With revPBE, we obtain for bcc molybdenum a net magnetic moment μ of 0.00 μB per atom.

Calculations on LuFe2O4 (No. 166) with PBE0 yield a ΔEf of -2.37 eV/atom.

Calculations on scheelite SrWO4 (I41/a) with HSEsol yield an optical permittivity ε_opt of 3.30.

With HSEsol, we obtain for zinc orthosilicate-I a ΔEf of -2.24 eV/atom. Measurements on it find a formation enthalpy of -1636.7 kJ/mol (298 K).

Calculations on titanium(III) oxybromide (No. 59) with DFT-r2SCAN yield a calculated band gap of 0.32 eV. Experiment gives it a band gap of 2.0 eV (single crystal, transmittance edge).

Calculations on spinel disodium tungstate with vdW-DF3-opt2 yield a mean atomic volume of 13.5 Å3/atom. In the lab, it shows a volume of 13.59 Å³/atom (298 K, diffraction).

Calculations on CsDyZnTe3 (Cmcm) (on the r2SCAN+rVV10 structure) with r²SCAN0 (remark: 4f levels left out) yield a calculated band gap of 2.94 eV. In the lab, it shows a band gap of 2.12 eV (orthorhombic, approximate).

Calculations on gallium trifluoride (No. 167) with MACE-MPA-0 (a learned potential that was trained on PBE), at its own relaxed structure and not DFT's yield a mean atomic volume of 12.5 Å3/atom. In experiments on it, the volume is 11.77 Å³/atom (293 K, diffraction).

Calculations on langasite-type strontium tantalum gallium silicate with DFT-r2SCAN (remark: of the electrons alone, at long wavelengths) yield a refractive index of 1.80 and a birefringence Δn of 0.0588.

Calculations on orthorhombic tin(II) selenide (No. 62) with B3LYP yield an optical permittivity ε_opt of 8.16. In experiments on it, the electronic permittivity is 18 (single crystal, along b, 295 K, far-infrared reflectance).

Calculations on hexagonal vanadium diboride with rev-vdW-DF2 yield a cell length a of 2.989 Å and a cell parameter along the c axis of 3.019 Å. As measured, it has a = 3, c = 3.05 Å (AlB2 type, approximate).

With CAM-B3LYP, we obtain for wurtz-stannite Cu2MgSiS4 (geometry optimized with r2SCAN) a calculated direct band gap of 5.97 eV. As measured, it has an optical gap of 3.2 eV (at an unstated temperature, by diffuse reflectance).